Computed values

GdScO₃ (gadolinium scandium oxide) (space group No. 62), uniaxial strain ∥ [001]: -3%, transverse dimensions constant by r2SCAN (remark: without LO-TO splitting) -> maximum zone-center phonon frequency (no LO-TO splitting) 690 cm-1 [expt.: unstrained GdScO3 (Pnma): highest zone-centre phonon 669 cm⁻¹ (single crystal, polarized Raman scattering at room temperature)]
Sr₂CuO₃ (distrontium copper trioxide) (space group No. 71) by optB88-vdW (remark: without LO-TO splitting) -> maximum zone-center phonon frequency (no LO-TO splitting) 517 cm-1
CuMgP (space group No. 186) by LDA (remark: without LO-TO splitting) -> maximum zone-center phonon frequency (no LO-TO splitting) 337 cm-1
IrZrLiSi (space group No. 216) by PET-OMat-S (machine-learned potential) (remark: without LO-TO splitting) -> maximum zone-center phonon frequency (no LO-TO splitting) 407 cm-1
Al₄NAs₃ (space group No. 38), +2% equibiaxial strain in (010) by GFN1-xTB (tight binding) (remark: doubtful: it relaxed to a cell whose proportions differ from the given one's by over 8%; without LO-TO splitting) -> maximum zone-center phonon frequency (no LO-TO splitting) 457 cm-1
Hf2Rh (space group P-3m1) by r2SCAN (remark: without LO-TO splitting) -> maximum zone-center phonon frequency (no LO-TO splitting) 163 cm-1
C15 NbCr2 (space group Fd-3m) by PET-OMat-S (machine-learned potential) (remark: without LO-TO splitting) -> maximum zone-center phonon frequency (no LO-TO splitting) 391 cm-1
Ti₂TaSiC₄ (space group No. 156) by r2SCAN (remark: without LO-TO splitting) -> maximum zone-center phonon frequency (no LO-TO splitting) 770 cm-1